PBEsol+D3(BJ) run on Ca3SiS (Imma, #74) finished: average volume per atom = 26 Å3/atom
r2SCAN+SOC run on HfZr2 (I4/mmm) finished: average volume per atom = 23 Å3/atom
AM05 run on Zr2FeRh (P4/mmm, #123) finished: average volume per atom = 16 Å3/atom
AM05 run on HfS2 (Pca2_1, #29) finished: average volume per atom = 19 Å3/atom
HISS run on La2CuAuZn4Sn2 (Amm2, #38) finished: average volume per atom = 22 Å3/atom
DFT (PBEsol) run on Ni2In2Ge (P-3m1, #164) finished: average volume per atom = 16 Å3/atom
HSEsol run on TiTa2SiC4 (P3m1, #156) finished: average volume per atom = 13 Å3/atom
DFT-LDA run on In2Al2GaP4As (Imm2, #44) finished: average volume per atom = 22 Å3/atom
optB86b-vdW run on YNiHgGe2 (I-4m2, #119) finished: average volume per atom = 19 Å3/atom
SCAN run on Ir7Cd (Fm-3m, #225) finished: average volume per atom = 14 Å3/atom
HSE06 hybrid DFT run on NiGaO3 (P6_3/mmc, #194), (11-20) in-plane biaxial strain of +1% finished: average volume per atom = 10 Å3/atom
OFR2 run on HgTl2Cl2 (I4/mmm) finished: average volume per atom = 34 Å3/atom
DFT (PBEsol) run on Ni3Ag2AuIn6 (R-3, #148) finished: average volume per atom = 19 Å3/atom
HSE06 hybrid DFT run on AuInSn2 (P4mm) finished: average volume per atom = 24 Å3/atom
PET-OMat-S (machine-learned potential) run on Cu4ZnGe2 (P4/mmm, #123) finished: average volume per atom = 14 Å3/atom
r2SCAN-L run on CoNiCuAl2 (P3m1) finished: average volume per atom = 13 Å3/atom
r2SCAN meta-GGA run on Fe4Al3Si (P4/mmm, #123) (remark: doubtful: it relaxed to a cell whose proportions differ from the given one's by over 8%) finished: average volume per atom = 12 Å3/atom
HSE06 hybrid DFT run on HfVTi2N4 (Pmm2, #25) finished: average volume per atom = 10 Å3/atom
PET-OMAD-S (machine-learned potential) run on Sc2InAlN4 (P2/m, #10), uniaxial strain ε = +2.4% along [100] finished: average volume per atom = 11 Å3/atom
r2SCAN+SOC run on Zr2PdP3 (P-4m2, #115) finished: average volume per atom = 17 Å3/atom
OFR2 run on CuBC4N4 (P-43m, #215) finished: average volume per atom = 16 Å3/atom
PET-OMAD-S (machine-learned potential) run on InGa2As3 (P6_3mc, #186) finished: average volume per atom = 25 Å3/atom
r2SCAN meta-GGA run on Cu2InGaTe4 (I-4, #82) finished: average volume per atom = 29 Å3/atom
DFT (PBEsol) run on GePtO4 (I4_1md, #109) finished: average volume per atom = 10 Å3/atom
HSE06+D3(BJ) run on AsF3 (Pna2_1, #33) finished: average volume per atom = 16 Å3/atom
optPBE-vdW run on Zr4NiCu (Cmmm, #65) finished: average volume per atom = 19 Å3/atom
MEAM (force field) run on Fe (Fm-3m), at 7.5 GPa finished: average volume per atom = 11 Å3/atom; vs measured: Fe (Fm-3m) at ambient pressure: volume = 11.58 Å³/atom (diffraction)
SevenNet-l3i5 (machine-learned potential) run on Mo2Si (I4/mcm, #140) finished: average volume per atom = 15 Å3/atom
WC run on MgZnO2 (R3m, #160), at p = 10 GPa finished: average volume per atom = 11 Å3/atom
HSE06 hybrid DFT run on Hf4CoPd (P4/mmm, #123) finished: average volume per atom = 19 Å3/atom
optPBE-vdW run on Mg2HgZn2O5 (R3m, #160) finished: average volume per atom = 13 Å3/atom
r2SCAN meta-GGA run on YCrF6 (R-3, #148) (remark: doubtful: two programs disagree under PBEsol) finished: average volume per atom = 17 Å3/atom